DFT results

[rev-vdW-DF2] Co3LuB2 (P6/mmm, No. 191): a = 4.913 angstrom, c-axis lattice parameter = 3.011 angstrom; vs experiment: a = 4.959, c = 3.035 Å (298 K)
[MS2] Ag8GeS6 (Pna21) (remark: it relaxed far from the starting structure): a = 15.016 angstrom, b = 7.485 angstrom, c-axis lattice parameter = 10.497 angstrom; vs experiment: a = 15.147, b = 7.47, c = 10.585 Å (298 K, powder XRD, on the paper's own axes)
[r2SCAN+D4] BaCuSF (P4/nmm): a = 4.077 angstrom, c-axis lattice parameter = 9.040 angstrom; vs experiment: a = 4.123, c = 9.033 Å
[DFT (r2SCAN)] thio-LISICON Li4GeS4: a = 14.056 angstrom, b = 7.744 angstrom, c-axis lattice parameter = 6.172 angstrom; vs experiment: a = 14.034, b = 7.755, c = 6.15 Å (diffraction, on the paper's own axes)
[vdW-DF3-opt2] beta-Ge3N4: a = 8.085 angstrom, c-axis lattice parameter = 3.097 angstrom; vs experiment: a = 8.032 Å (powder diffraction)
[hybrid DFT (HSE06)] Heusler Rh2MnGe (Fm-3m): a = 6.040 angstrom; vs experiment: a = 6.03 Å (L2_1 Heusler)
[SCAN] TaKO3 (Pm-3m, No. 221): a = 3.978 angstrom; vs experiment: a = 3.989 Å (perovskite, cubic or pseudocubic cell)
[BLYP] C40 NbSi2 (P6222): a = 4.910 angstrom, c-axis lattice parameter = 6.678 angstrom; vs experiment: a = 4.785, c = 6.576 Å (CrSi2 type (C40), X-ray diffraction)
[HSEsol] wurtzite-derived ZnSiN2: a = 5.208 angstrom, b = 6.217 angstrom, c-axis lattice parameter = 4.989 angstrom; vs experiment: a = 5.246, b = 6.28, c = 5.022 Å (powder XRD, on the paper's own axes)
[RPBE] PbO (P4/nmm, No. 129) (remark: it relaxed far from the starting structure): a = 4.113 angstrom, c-axis lattice parameter = 7.736 angstrom; vs experiment: a = 3.976, c = 5.023 Å (tetragonal)
[optB88-vdW] C15 Co2Zr: a = 6.879 angstrom; vs experiment: a = 6.953 Å (C15)
[DFT (PBEsol)] Mo2FeRbO8 (P-3m1, No. 164): a = 5.692 angstrom, c-axis lattice parameter = 7.459 angstrom; vs experiment: a = 5.69, c = 7.48 Å
[DFT (PBEsol)] Ni2SiO4 spinel: a = 8.015 angstrom; vs experiment: a = 8.02 Å (spinel, high-pressure phase)
[DFT (PBEsol)] pyrite-type RuS2 (Pa-3): a = 5.582 angstrom; vs experiment: a = 5.57 Å (laurite, artificial crystals, X-ray diffraction)
[SCAN] rocksalt CrN: a = 4.139 angstrom; vs experiment: a = 4.148 Å (rock salt (B1), powder, varies with formation temperature, X-ray diffraction)
[vdW-DF3-opt2] monoclinic ZrO2: a = 5.143 angstrom, b = 5.240 angstrom, c-axis lattice parameter = 5.309 angstrom, unit-cell angle β = 99.32 °; vs experiment: a = 5.145, b = 5.208 Å (monoclinic (baddeleyite), on the paper's own axes)